{"compound": "orthorhombic B₂AlIn₅Sb₄As₄", "space_group": "Imm2, No. 44", "method": "PET-OMat-S (machine-learned potential)", "cell volume per atom [Å^3/atom]": 27.3}
{"compound": "hexagonal Hf₃Zr₃GaSb₂", "space_group": "P6̄2m, No. 189", "method": "HISS", "cell volume per atom [Å^3/atom]": 21.3}
{"compound": "V4Cr3Ru", "space_group": "Pmmm", "method": "hybrid DFT (HSE06)", "cell volume per atom [Å^3/atom]": 12.2}
{"compound": "Ga3Al2P2Sb3", "space_group": "R3m", "method": "DFT (r2SCAN)", "cell volume per atom [Å^3/atom]": 25.4}
{"compound": "hexagonal NbS₂", "space_group": "P6̄m2, No. 187", "method": "r2SCAN+D3(BJ)", "cell volume per atom [Å^3/atom]": 19.3}
{"compound": "monoclinic Ga₄Al₂AsSb₅", "space_group": "C2, No. 5", "method": "DFT (PBEsol)", "cell volume per atom [Å^3/atom]": 27.7}
{"compound": "Sc2Te3", "space_group": "Fddd", "method": "hybrid DFT (HSE06)", "cell volume per atom [Å^3/atom]": 30.1, "measured": "volume 29.41 Å³/atom (298 K, diffraction)"}
{"compound": "monoclinic Nb₅VMo₆Si₄", "space_group": "C2, No. 5", "method": "PET-MAD-S 1.6 (machine-learned potential)", "cell volume per atom [Å^3/atom]": 15.2}
{"compound": "triclinic Hg₄Zn₄SeSTe₆", "space_group": "P1, No. 1", "method": "Stillinger-Weber (force field)", "cell volume per atom [Å^3/atom]": 29.1}
{"compound": "rhombohedral PbCdSTe", "space_group": "R3m, No. 160", "method": "DFT (r2SCAN)", "cell volume per atom [Å^3/atom]": 27.2}
{"compound": "rhombohedral Sn₃P₄", "space_group": "R3̄m, No. 166", "method": "DFT (r2SCAN)", "cell volume per atom [Å^3/atom]": 24.3}
{"compound": "Hf4S5SeTe2", "space_group": "Pm", "method": "r2SCAN+D3(BJ)", "cell volume per atom [Å^3/atom]": 25.2}